Computed values

PET-OMat-S (machine-learned potential) run on PtLi8O6 in R-3, rhombohedral finished: cell volume per atom = 9 Å3/atom
PBE run on AgSbS2 in R-3m finished: cell volume per atom = 22 Å3/atom [experiment: AgSbS2 (C2/c): volume 23.17 Å³/atom (diffraction)]
PBE run on Li2TaNbO6 in R3, +2.4% biaxial strain in the (0001) plane finished: cell volume per atom = 11 Å3/atom
PBE run on pyrochlore La2Hf2O7 in Fd-3m finished: cell volume per atom = 14 Å3/atom
PBE run on β-tritin tetranitride, +1.5% uniaxial strain along [11-20], other dimensions held finished: energy relative to the unstrained structure = 1.614 meV per atom, σ (uniaxial, tension positive) = 2.224 GPa
PBE+D3(BJ) run on Bi2Sb2Se3Te3 in R3m (remark: doubtful: the gap is so narrow that the bands may be inverted) finished: average electron effective mass = 0.12 m_e
PBEsol run on germanium(II) telluride (GeTe), nanosheet finished: nearest-neighbor distance averaged over all atoms = 2.698 Å, vertical height h between the lowest and highest atoms = 3.034 Å, unit cell dimension a = 4.168 Å, lattice parameter b = 4.233 Å, mean bond length between the Te site and its 3 nearest neighbours = 2.806 Å
PET-MAD-S 1.6 (machine-learned potential) run on In2LuGe in P4/mmm, tetragonal finished: formation energy = -0.4 eV per atom
PBEsol run on Cu2Co2PtIr in P3m1, trigonal, +1% uniaxial strain along [0001] finished: density of states within about 0.4 eV of the Fermi energy = 1.016 states/eV per atom, near-EF spin polarization = -45.55 %, largest local spin magnetic moment μ_spin = 1.746 μB, energy relative to the unstrained structure = 1.199 meV per atom, σ (uniaxial, tension positive) = 3.222 GPa
LDA run on Al2GaScN4 in Pm, monoclinic, -1.6% biaxial strain in the (001) plane finished: average electron effective mass = 0.33 m_e
RPBE run on scandium orthotantalate (ScTaO4) in C2/c, monoclinic (remark: doubtful: it includes the strain energy of another functional's geometry) finished: formation energy = -3.1 eV per atom
PBE run on ScKPBr in R3m, rhombohedral finished: cell volume per atom = 27 Å3/atom
r²SCAN run on CoAu2CuSn4 in P2/m, +0.75% uniaxial strain along [001] finished: maximum first-shell Co–neighbour separation r_max = 2.647 Å, mean transverse strain ε_trans = -0.214 %
PBEsol run on Ta3CuO8 in Pmmn, orthorhombic finished: cell volume per atom = 13 Å3/atom
PBE run on Si6C5Ge in Cm finished: density of states within about 0.4 eV of the Fermi energy = 0.086 states/eV per atom
PBEsol run on TiHfN in Cmmm, orthorhombic, -2% biaxial strain in the (100) plane finished: maximum first-shell N–neighbour separation r_max = 2.166 Å, (100) out-of-plane strain = 1.141 %